{"formula": "hexagonal PtCu3", "sg": "P63/mmc", "xc": "BLYP", "density of electronic states g(E) within roughly 0.2 eV on either side of the Fermi level [states/eV per atom]": 0.334}
{"formula": "cubic Ag3AsSe4", "sg": "P-43m", "case": "Si incorporated on the As sublattice, substitution level 1/4", "xc": "DFT-PBEsol", "density of electronic states g(E) within roughly 0.4 eV on either side of the Fermi level [states/eV per atom]": 0.485}
{"formula": "orthorhombic ordered NbAs0.5P0.5", "sg": "Imm2", "case": "(010) surface plane, 10.2-Å-thick slab", "xc": "DFT (r2SCAN)", "density of electronic states g(E) within roughly 0.2 eV on either side of the Fermi level [states/eV per atom]": 0.549}
{"formula": "Ag2Cu3Al", "case": "(001) film, about 13 Å thick (on the ordered crystal's own axes)", "xc": "DFT-PBEsol", "density of electronic states g(E) within roughly 0.2 eV on either side of the Fermi level [states/eV per atom]": 0.290}
{"formula": "wurtz-stannite MgCu2SiS4", "case": "Pb incorporated on the Cu sublattice, substitution level 1/8", "xc": "hybrid DFT (HSE06)", "remark": "doubtful: it includes the strain energy of another functional's geometry", "substitution energy E_sub [eV]": 2.87}
{"formula": "tetragonal ZrPt4Hg4", "sg": "I4/mmm", "xc": "DFT (r2SCAN)", "remark": "doubtful", "formation energy [eV/atom]": -0.05}
{"formula": "tetragonal UAsS", "sg": "I4/mmm", "case": "(100) surface plane, 3.8-Å-thick slab", "xc": "DFT (LDA)", "theoretical bandgap energy [eV]": 0.00, "expt.": "bulk UAsS (P4/nmm): band gap = 0 eV (a metal, no gap)"}
{"formula": "Ge3Si7C2", "sg": "P3m1", "xc": "hybrid DFT (HSE06)", "density of electronic states g(E) within roughly 0.4 eV on either side of the Fermi level [states/eV per atom]": 0.053}